Computed values

Crystal, Symmetry, Case, experimental value, Theory, Remark, Result
Au6Cu, R-3m, "(11-20) surface, 7.3 Å film", -, PET-MAD-S 1.6 (machine-learned potential), -, surface energy 1.16 J/m²
ScSbSe2Te, R3m, -, -, PBE+D3(BJ), -, shear modulus (Hill average) 27.34 GPa; Young's modulus (Hill average) 67.78 GPa; elastic constant C11 89.11 GPa; elastic constant C12 24.19 GPa; elastic constant C13 24.43 GPa
CsRbS3, Cmc21, -, -, PBEsol+D3, -, hole mass (harmonic mean over directions) 2.197 m_e
CsTlClI, P4mm, "(110) surface, 6.8 Å film", -, LDA, -, electron affinity 1.96 eV
Mg3ICl5, P31m, -, -, r2SCAN+D3(BJ), -, calculated band gap 5.52 eV
(001)-oriented Sn2Ni3Sb2 surface, C2/m, thickness t = 10.2 Å, -, PBEsol, -, work function 4.46 eV
GaAlP2, P-4m2, "(100) surface, 17.5 Å film", -, PBE, -, mean distance to the nearest neighbour 2.367 Å; distance between the film's outermost nuclei 15.98 Å; shortest distance between two atoms 2.329 Å
(10-10)-oriented Co2Rh surface, P-3m1, thickness t = 11.3 Å, -, PBE, -, surface energy 2.21 J/m²
monoclinic ZrO2, P21/c, -, band gap 5.5 eV, r2SCAN0, -, calculated widest gap near the Fermi level 6.335 eV; calculated gap between filled and empty levels 6.335 eV
(100)-oriented NbTiO4 surface, I-4m2, thickness t = 5.9 Å, -, PBE, -, work function 3.69 eV
PtSnS4, P2/m, -, -, PET-OMAD-S+D3(BJ) (machine-learned potential), -, shear modulus (Hill average) 35.82 GPa; Young's modulus (Hill average) 89.60 GPa; Poisson's ratio (Hill average) 0.251
(11-20)-oriented NiRuSi4 surface, R-3m, thickness t = 7.7 Å, -, PBEsol, -, work function 4.84 eV
WTiC2, R-3m, "B_C defect, site fraction 1/26", -, r2SCAN, -, substitution energy 0.14 eV
(001)-oriented InSc2N3 surface, Immm, thickness t = 19.2 Å, -, PBEsol, -, ionization energy 3.74 eV
cubic spinel Ga2ZnO4, -, -, -, LDA, -, calculated widest gap near the Fermi level 2.277 eV; calculated gap between filled and empty levels 2.277 eV
C54 TiGe2, Fddd, -, volume 15.97 Å³/atom (diffraction), r2SCAN, -, volume 15.8 Å³ per atom
ZnHf3N, Cmcm, "V_Hf[0] defect (14-fold site), cell size N_atoms = 30", -, PBE, -, density of states within about 0.4 eV of the Fermi level 0.627 states/eV per atom
NbWS2Se2, P-6m2, "Bi substituting for Nb, 1 in 4", -, PBE+D3(BJ), -, lattice constant a 3.302 Å; lattice constant c 12.62 Å; mean distance from the doped site to its 6 nearest neighbours 2.809 Å; change in volume per atom 3.445 %
Li5Al4, P-3m1, -, -, PBEsol, without LO-TO splitting, highest zone-center phonon 396 cm⁻¹
(110)-oriented AlCuTe2 surface, I-42d, thickness t = 4.2 Å, -, WC, -, ionization energy 5.12 eV
LuF3, P-3m1, "(11-20) surface, 7.7 Å film", -, PW91, -, calculated smallest direct gap 6.546 eV
ZrTa2C3, P-3m1, "(10-10) surface, 8.3 Å film", -, r2SCAN, -, calculated band gap 0.00 eV
(010)-oriented BiCuTeSe surface, Pmc21, thickness t = 8.7 Å, -, PBE, -, mean distance to the nearest neighbour 2.535 Å; distance between the film's outermost nuclei 7.474 Å; shortest distance between two atoms 2.393 Å
(110)-oriented CsCl-type ScMg surface, -, thickness t = 10.1 Å, -, PBEsol, -, work function 3.78 eV